Simulation summary

PET-MAD-S 1.6 (machine-learned potential) predicts that GeWTe8 (space group P422) has an average volume per atom of 32.5 Å^3/atom. PBE+U predicts that Ag₅CoF₈ (space group R-3m, no. 166) has an average volume per atom of 16.7 Å^3/atom. RPBE predicts that ScInN₂ (space group P4/mmm, no. 123) has an average volume per atom of 12.5 Å^3/atom. PBE+D3(BJ) predicts that In4P3As (space group R3m) (+1% biaxial strain in the (0001) plane) has an average volume per atom of 26.9 Å^3/atom. PBEsol predicts that ZrMoN₂ (space group P-3m1, no. 164) has an average volume per atom of 10.9 Å^3/atom. r2SCAN predicts that IrMoO₅ (space group Amm2, no. 38) (-1.6% biaxial strain in the (001) plane) has an average volume per atom of 12.7 Å^3/atom. revPBE gives rock-salt tin telluride (-2% biaxial strain in the (110) plane) an average volume per atom of 32.7 Å^3/atom. Experiment gives unstrained SnTe (Fm-3m) a volume of 31.11 Å³/atom (diffraction). PET-OMat-S (machine-learned potential) predicts that KGdIr₂S₆ (space group P4/mmm, no. 123) has an average volume per atom of 20.4 Å^3/atom.